{"formula": "Sn3ZnO4", "sg": "Amm2, No. 38", "case": "-3% isotropic strain within the (001) plane", "xc": "rVV10", "V/N [Å3/atom]": 17.8}
{"formula": "Ge2BiSbSe5", "sg": "Cm, No. 8", "case": "under uniaxial strain of -0.5% in the [100] direction", "xc": "DFT (r2SCAN)", "wavenumber of the lowest-lying optical phonon at the Brillouin zone centre (negative if imaginary) [cm-1]": -74.19}
{"formula": "Ta3InB", "sg": "Pm-3m", "xc": "hybrid DFT (HSE06)", "remark": "without LO-TO splitting", "highest Γ-point phonon frequency [cm-1]": 714}
{"formula": "Ta2VFe2Co", "sg": "C2/m, No. 12", "xc": "DFT (PBEsol)", "V/N [Å3/atom]": 12.8}
{"formula": "MgZn2O3", "sg": "I-4m2, No. 119", "case": "-2.25% isotropic strain within the (110) plane", "xc": "DFT (r2SCAN)", "calculated Eg [eV]": 1.93, "measured": "MgZn2O3 (alloy, P63mc): band gap = 3.99 eV (film, optical transmission)"}
{"formula": "BaSiP2O8", "sg": "C2/m, No. 12", "case": "under uniaxial strain of -1% in the [010] direction", "xc": "DFT (PBEsol)", "wavenumber of the lowest-lying optical phonon at the Brillouin zone centre (negative if imaginary) [cm-1]": 84.32, "orientationally averaged electronic relative permittivity εr,∞": 2.901, "long-wavelength index of refraction (isotropic average)": 1.703}
{"formula": "AgCuIn2Te4", "sg": "I-42m", "case": "+1% biaxial strain in the (001) plane", "xc": "DFT (r2SCAN)", "V/N [Å3/atom]": 32.3}
{"formula": "Ba2ZnIn", "sg": "P4/mmm, No. 123", "xc": "hybrid DFT (HSE06)", "calculated Eg [eV]": 0.00}
{"formula": "Mg2ScPd", "sg": "F-43m", "xc": "DFT (PBEsol)", "bulk modulus B0 [GPa]": 75}
{"formula": "Ag3ZrF7", "sg": "Cm", "case": "on the lattice of Ag3TiF7", "xc": "hybrid DFT (HSE06)", "calculated minimum vertical band gap [eV]": 3.416}
{"formula": "Cd4Se2STe", "sg": "Pm", "xc": "DFT-LDA", "heat of formation [eV/atom]": -0.51}
{"formula": "LuCoC2", "sg": "Amm2", "xc": "DFT (r2SCAN)", "first-shell C bond distance (max.) [angstrom]": 1.376}